DFT results

| compound | symmetry | system | method | formation energy per atom [eV atom⁻¹] | expt. |
|---|---|---|---|---|---|
| LuPS₄ | P2₁/c | - | r2SCAN+rVV10 | -1.17 | - |
| Ba2GeSe4 | P21/m | - | r2SCAN+rVV10 | -1.60 | - |
| Mo₀.₇₅V₂.₂₅Ge | Pm-3n | random solid solution | r2SCAN | -0.37 | - |
| CaNiCoGe₂ | I4/mmm | random solid solution | r2SCAN | -0.47 | - |
| CaCoSn | P4/nmm | - | r2SCAN+rVV10 | -0.34 | - |
| Cs2LiAlP2 | Ibam | - | r2SCAN+rVV10 | -0.79 | - |
| Cr₀.₂₅Ni₀.₇₅Si | P2₁3 | random solid solution | r2SCAN | -0.35 | - |
| CsCl-type HfOs | - | - | r2SCAN | -0.77 | formation enthalpy = -93.4 kJ/mol |
| Sc₀.₇₃₃Y₀.₂₆₇Si | Cmcm | random solid solution | r2SCAN | -0.85 | - |
| RbAuBr5 | C2/c | - | r2SCAN+rVV10 | -0.65 | - |
| BaNb₄O₆ | P4/mmm | - | r2SCAN | -2.67 | - |
| Ca₄Ir₀.₇₅Pd₀.₂₅O₆ | R-3c | random solid solution | r2SCAN | -2.58 | - |
| Ga7AlAs8 | F-43m | - | r2SCAN | -0.47 | - |
| CaCuP | P63/mmc | - | r2SCAN | -1.00 | - |
| Y0.65Sc0.35VO4 | I41/a | random alloy | r2SCAN | -3.21 | - |
| delafossite AgAlO₂ | R-3m | - | r2SCAN | -2.18 | - |
| Pd₂Ge₀.₂₃₈As₀.₇₆₂ | P-62m | random solid solution | r2SCAN | -0.40 | - |
| Cu2GeTe0.733S2.267 | Imm2 | random alloy | r2SCAN+rVV10 | -0.30 | - |
| Si₂.₂₅Fe₀.₇₅N₄ | P6₃/m | random solid solution | r2SCAN | -0.80 | - |
| ZnIn₂SeS₃ | P2/m | - | r2SCAN+rVV10 | -0.80 | - |
| ScPd₂Sn₀.₇₅Al₀.₂₅ | Fm-3m | random solid solution | r2SCAN | -0.91 | - |
| Cu₂ZnSi₀.₇₅Ge₀.₂₅S₄ | Pmn2₁ | random solid solution | r2SCAN | -0.65 | - |
| Ti₂InN MAX phase | - | - | r2SCAN | -1.21 | - |
| SiS2 | P21/c | - | r2SCAN+rVV10 | -0.75 | SiS2 (Ibam): formation enthalpy = -250 kJ/mol (298 K, thermochemical tables) |
| TiCoP | Pnma | - | r2SCAN | -1.13 | - |
| TiSn₂Se₆ | C2/m | - | r2SCAN+rVV10 | -0.68 | - |
| HfTiCu₂Sn₄ | P4mm | - | r2SCAN | -0.15 | - |
| Tl₂CoBr₂F₂ | C2/m | - | r2SCAN+U+rVV10 | -1.48 | - |
| Mg₀.₇₃₃Tb₀.₂₆₇S | Fm-3m | random solid solution | r2SCAN | -1.75 | - |
| RbTaOCl₄ | C2 | - | r2SCAN+rVV10 | -2.19 | - |
| Ta3TeIBr6 | P3m1 | - | r2SCAN+rVV10 | -0.91 | - |
| Be₂GeSiN₄ | I-4 | - | r2SCAN | -1.07 | - |